Calculated properties

r2SCAN predicts that ReS2Se2Ti in P3m1 has a calculated band gap of 0.00 eV.

WC predicts that Si2TaTi in Cmmm (same cell size and shape as HfTiSi2) has a calculated band gap of 0.00 eV.

MACE-MPA-0+D3(BJ) (machine-learned potential) gives BaAl2HfO6 in P4/mmm a ΔEf of -3.08 eV/atom.

vdW-DF-cx predicts that Ta2Nb3C5 in P-6m2 has a calculated band gap of 0.00 eV.

LDA predicts that Cu3MgPdV3 in P4mm has a volume per atom of 12.8 Å3/atom.

PBEsol gives dichromium tritelluride (Cr2Te3) in R-3 (uniaxial [0001] strain of +3.6%) (remark: doubtful) a mean density of states in a window of roughly ±0.2 eV centred on EF of 0.303 states/eV per atom and a spin polarization near the Fermi level of 41.25 %.

PET-OMAD-S (machine-learned potential) gives NbSi4TaTi2 in Pmmm a ΔEf of -0.50 eV/atom.

PBEsol gives In2MnSnTe4 in I-42m a ΔEf of -0.10 eV/atom.

PBEsol predicts that GeS4Sn in I-4 (uniaxial [100] strain of +2.4%) has a length of lattice vector c of 9.206 Å, a ρ_calc of 3.426 g/cm3, a mean distance to the closest neighbouring atom of 2.255 Å, a shortest S–neighbor distance in the first coordination shell of 2.222 Å, a largest S–ligand distance in the first coordination shell of 2.420 Å and a mean transverse strain ε_trans of -0.422 %.

AM05 predicts that CsNbSe3 in Pm-3m has a mean density of states in a window of roughly ±0.2 eV centred on EF of 0.477 states/eV per atom.

PBE predicts that FeNi2 in Fd-3m has a total magnetic moment per atom of 1.39 μB per atom. Measurements on FeNi2 (alloy, Fm-3m) find a saturation moment per atom of 1.444 μB (2 K, SQUID).

PBE predicts that Y3Ni6Si2 in Im-3m has a total magnetic moment per atom of 0.00 μB per atom.

PBEsol gives SnSi3C2Ge2 in Pm (-1.6% biaxial strain in the (010) plane) a volume per atom of 16.1 Å3/atom.

WC predicts that Ti2Ni in Fd-3m (at 3 GPa) (remark: doubtful: the average over energy may be far from the value at the Fermi level itself, and can even change the other way) has a mean density of states in a window of roughly ±0.4 eV centred on EF of 1.448 states/eV per atom.

Stillinger-Weber (force field) predicts that Cd3Te4Zn in P3m1 has a volume per atom of 32.4 Å3/atom.

HSE06@PBE predicts that Cs2LiBiBr6 in Fm-3m has a calculated band gap of 3.67 eV.

PBEsol gives GaBP2 in R3m (-1% uniaxial strain along [0001]) a mean transverse strain ε_trans of 0.193 %.

LDA predicts that CdCl2-type nickel dichloride (-1.5% biaxial strain parallel to (0001)) has a volume per atom of 17.6 Å3/atom. In the lab, unstrained NiCl2 (R-3m) shows a volume of 20.31 Å³/atom (diffraction).

PBE gives MoTa in Cmmm (same cell size and shape as WMo) a mean distance to the closest neighbouring atom of 2.746 Å and an average nearest-neighbor distance at the 8-coordinate Ta site of 2.747 Å.

PET-MAD-S 1.6 (machine-learned potential) predicts that hexagonal CsMgCl3 in P63/mmc (+1.5% uniaxial strain along [0001]) has a volume per atom of 29.0 Å3/atom.

PBE predicts that GeSn2C3 in P3m1 (remark: doubtful: it includes the strain energy of another functional's geometry) has a ΔEf of 0.95 eV/atom.

GW (G0W0 from PBE) predicts that Mg2O3Zn in P-3m1 has a calculated Eg^dir of 5.144 eV.

PBEsol gives beta-brass (CuZn) in Pm-3m (-3.6% biaxial strain parallel to (110)) a calculated band gap of 0.00 eV. In the lab, unstrained CuZn (Pm-3m) shows a band gap of 0 eV (metallic, no gap).

revPBE predicts that Hf4SnZn in C2/m has a volume per atom of 21.4 Å3/atom.